Computed values

When HgCd$_3$STe$_3$ (space group No. 6) is calculated with HSE06, the atomic volume is 32.7 Å3/atom.

We ran SCAN+rVV10 on Al$_2$InNAs$_2$ (space group No. 119) (+2% (001) biaxial strain) and found that its atomic volume is 19.1 Å3/atom.

When RhAgCs$_2$Cl$_6$ (space group No. 164) (+1% (10$\bar{1}$0) biaxial strain) is calculated with r2SCAN, the atomic volume is 30.0 Å3/atom.

We ran r2SCAN on Sc$_3$LaN$_4$ (space group No. 123) and found that its atomic volume is 13.5 Å3/atom.

When Bi$_2$PtNiLa$_2$ (space group No. 115) is calculated with HISS+SOC, the atomic volume is 26.2 Å3/atom.

When AlTi$_4$AsN$_2$ (space group No. 187) is calculated with r2SCAN, the atomic volume is 13.0 Å3/atom.

When Hg$_3$S$_2$Te (space group No. 44) is calculated with PET-OMAD-S (machine-learned potential), the atomic volume is 28.2 Å3/atom.

When ZnCaP (space group No. 12) (+2% strain applied along the [010] axis) is calculated with HSE12s, the atomic volume is 21.7 Å3/atom.

We ran MS0 on Mg3BeO4 (space group Cm) and found that its atomic volume is 10.5 Å3/atom.

When Be2Hg2SeS3 (space group Pm) is calculated with PBEsol, the atomic volume is 19.7 Å3/atom.

When HRhS$_2$ (space group No. 31) (+2% (010) biaxial strain) is calculated with PET-OMAD-S+D3(BJ) (machine-learned potential) (remark: doubtful: it relaxed to a cell whose proportions differ from the given one's by over 8%), the atomic volume is 14.6 Å3/atom.

We ran r2SCAN on L12 TiCo3 (space group Pm-3m) (-0.75% biaxial strain in the (001) plane) (remark: doubtful) and found that its atomic volume is 11.5 Å3/atom. Measurements on unstrained TiCo3 (Pm-3m) find a volume of 11.38 Å³/atom (diffraction).